Simulation summary

In3Sn in I4/mmm
functional: BEEF-vdW
volume per atom: 28.7 Å^3/atom

1T-titanium diselenide in P-3m1, uniaxial strain ∥ [11-20]: +3.6%
functional: DFT (LDA)
volume per atom: 20.1 Å^3/atom
experiment: unstrained TiSe2 (P-3m1): volume 21.60 Å³/atom (diffraction)

AuLiO4Sr2 in P4/mmm
functional: r2SCAN+D4
volume per atom: 13.8 Å^3/atom

La3OTe2 in C2/m
functional: MACE-MPA-0 (machine-learned potential)
volume per atom: 27.6 Å^3/atom